crystal & space group & case & theory & remark & result & expt. \\
\hline
cubic Mg$_{3}$NSb & Pm$\bar{3}$m, no. 221 & on the lattice of Mg3NBi & LDA & - & calculated bandgap energy 0.77 eV & Mg3NSb (Pm-3m): smallest direct gap 1.3 eV (film, 295 K, optical absorption onset) \\
GaAl5As6 & C222 & - & HSE06 & - & calculated minimum direct band gap 2.118 eV & - \\
ZrTiHfS6 & Cm & - & HSE06+D3(BJ) & doubtful & electron effective mass m* 0.64 m0 & - \\
NiCuIn4 & I422 & - & PBEsol & - & bulk modulus B$_{0}$ 87 GPa & - \\
Cs3AuO & Pm-3m & - & M06-HF & - & calculated bandgap energy 6.58 eV & - \\
rhombohedral MoCdF$_{6}$ & R$\bar{3}$, no. 148 & - & r2SCAN & - & average nearest-neighbor distance 1.994 angstrom; c-axis length 15.00 angstrom; mean Cd-site bond distance (CN = 6) 2.228 angstrom & - \\
rhombohedral TlKI$_{2}$ & R3m, no. 160 & +1.5% uniaxial strain along [11-20] & r2SCAN & - & ΔE vs. the undeformed cell 0.309 meV per atom; uniaxial stress (tension positive) 0.148 GPa & - \\
tetragonal InAuBaGe$_{2}$ & I4mm, no. 107 & on the lattice of BaAuAlGe2 & HSE06 & - & calculated bandgap energy 0.00 eV & - \\